DFT results

crystal & space group & case & theory & remark & result & experiment \\
\hline
cubic Fr2PdBr6 (111) & Fm-3m, cubic & 12.4 Å film & BEEF-vdW & - & conduction band minimum below the vacuum level 5.22 eV & - \\
trigonal Mg3Y3IrAgCu & P3, trigonal & C_i^× defect, 27-atom cell, from the pure elements & MACE-MPA-0 (machine-learned potential) & - & E_f 0.86 eV & - \\
orthorhombic perovskite CuSeO3 & - & - & r2SCAN & - & a 6.047 angstrom; length of lattice vector b 7.255 angstrom; c-axis length 5.341 angstrom & a = 5.966, b = 7.321, c = 5.28 Å (295 K, powder XRD, on the paper's own axes) \\
Cu3SbS4 & Pmn21 & Cr substituting for Sb, 1 in 4 & PBEsol & - & DOS near E_F (about ±0.4 eV) 0.314 states/eV per atom; spin polarization near the Fermi level 21.05 %; total spin moment m_s of the cell 1.014 μ_B; largest atomic spin magnetic moment 1.413 μ_B & - \\
orthorhombic IrCo6Ni5 (001) & Immm, orthorhombic & 15.7 Å film & PBEsol & - & DOS near E_F (about ±0.2 eV) 1.325 states/eV per atom; spin polarization near the Fermi level -53.68 %; largest atomic spin magnetic moment 1.925 μ_B & - \\
rhombohedral KInCl3 & R3, rhombohedral & - & SevenNet-l3i5 (machine-learned potential) & - & elastic stiffness constant C44 6.56 GPa; Voigt-Reuss-Hill Poisson ratio ν_VRH 0.357 & - \\
La2NiCuGe2 & P-6m2 & - & MS1 & doubtful: it includes the strain energy of another functional's geometry & formation energy per atom -0.71 eV/atom & - \\
rhombohedral ordered SnCd0.25Hg0.75Se2 & R3m, rhombohedral & - & SCAN0 & doubtful: it includes the strain energy of another functional's geometry & excess enthalpy over a mechanical mixture of R3m SnHgSe2 and R3m SnCdSe2 0.716 meV atom⁻¹ & - \\
rhombohedral Pd5Ni (10-10) & R32, rhombohedral & 6.7 Å film & PBEsol & doubtful & spin polarization near the Fermi level -46.94 % & - \\
trigonal Zr2O (11-20) & P-3m1, trigonal & 6.5 Å film & HSE12 & - & WF 2.74 eV & - \\
tetragonal NbCoAl & I4mm, tetragonal & - & r2SCAN & - & a 2.899 angstrom; c-axis length 10.15 angstrom & - \\
monoclinic V3SiGe5 & C2, monoclinic & - & PET-OMat-S (machine-learned potential) & - & formation energy per atom -0.19 eV/atom & - \\
rhombohedral CaAuBi & R-3m, rhombohedral & Ca_Au^× defect, 24-atom cell & r2SCAN & - & average outward relaxation of the first-neighbor shell around the defect 0.016 angstrom; largest atomic shift in the host crystal 0.430 angstrom & - \\
trigonal MnPdPtO6 & P312, trigonal & - & B3PW91 & - & largest atomic spin magnetic moment 2.994 μ_B & - \\
rhombohedral Sr8SnPbO12 & R-3, rhombohedral & - & MN15 & doubtful: it includes the strain energy of another functional's geometry & excess enthalpy over a mechanical mixture of R-3c Sr4SnO6 and R-3c Sr4PbO6 0.427 meV atom⁻¹ & - \\
tetragonal Ga2GeS (110) & I-42d, tetragonal & 7.9 Å film & HSE06 & - & ionisation energy 5.27 eV & - \\
orthorhombic MnFe14Ga & Cmmm, orthorhombic & Vac_Fe^× defect (site 6 of 6), 32-atom cell, from the pure elements & PBEsol & - & E_f 2.06 eV & - \\
CaMn2NP & Cmcm & (100) surface, 5.3 Å film & HSE06 & - & calculated E_gap 0.00 eV & - \\
rutile (TiO2) & - & - & revTPSS & - & calculated E_gap 2.02 eV & band gap = 3.0 eV (rutile, bulk) \\
orthorhombic Mn2CoAl2B2 & Cmmm, orthorhombic & - & SOGGA & - & DOS near E_F (about ±0.4 eV) 0.559 states/eV per atom; spin polarization near the Fermi level 16.18 %; largest atomic spin magnetic moment 0.350 μ_B & - \\
CuAu-ordered CuInS2 & P-4m2, tetragonal & Pt_Cu defect, 1 in 8 & r2SCAN & - & a 3.915 angstrom; c-axis length 5.551 angstrom; doped-site bond distance d_avg, averaged over the 4 nearest neighbours 2.549 angstrom; ΔV_atom/V_atom 0.212 % & - \\
tetragonal BeH2 (110) & I-42d, tetragonal & 11.1 Å film & r2SCAN+rVV10 & - & ionisation energy 7.88 eV & - \\
SrPtAl6 & P4/mmm & neutral Sr vacancy, 32-atom cell & r2SCAN+SOC & - & DOS near E_F (about ±0.4 eV) 0.304 states/eV per atom & - \\
tetragonal ZrCd (110) & P4/nmm, tetragonal & 4.3 Å film & HISS & - & calculated E_gap 0.00 eV & - \\
orthorhombic CsBF4 & Pnma, orthorhombic & Ra_Cs defect, 1 in 4 & HSE06 & - & calculated largest energy gap near the Fermi level 8.176 eV; calculated E_gap (HOMO-LUMO) 0.000 eV & - \\
pyrite-type PdS2 & - & - & MACE-MPA-0 (machine-learned potential) & - & formation energy per atom -0.20 eV/atom & PdS2 (Pbca): formation enthalpy = -0.28 eV/atom (298 K) \\
Ti2TeSe6 & - & Sb substituting for Te in a sheet, 1 in 5 & r2SCAN+D3(BJ) & doubtful: it includes the strain energy of another functional's geometry & substitution energy E_sub -0.63 eV & - \\
monoclinic ordered In0.5Ga0.5P & Cm, monoclinic & - & HSE06 & - & formation energy per atom -0.41 eV/atom & - \\
tetragonal Ca3Pd2 & P4/mbm, tetragonal & - & HSE12 & - & DOS near E_F (about ±0.4 eV) 0.346 states/eV per atom & - \\
monoclinic Cu2CdSiS2Te2 & C2, monoclinic & Se_Te defect, 1 in 8 & HSE06 & - & calculated largest energy gap near the Fermi level 1.628 eV; calculated E_gap (HOMO-LUMO) 1.628 eV & - \\
tetragonal KMnTe2 (100) & I-4m2, tetragonal & 4.3 Å film & HSE06 & - & calculated E_gap 0.00 eV & - \\
trigonal ordered In0.75Al0.25As0.5Sb0.5 (11-20) & P3m1, trigonal & 4.4 Å film & r2SCAN & - & calculated lowest direct band-gap energy E_dir 1.890 eV & - \\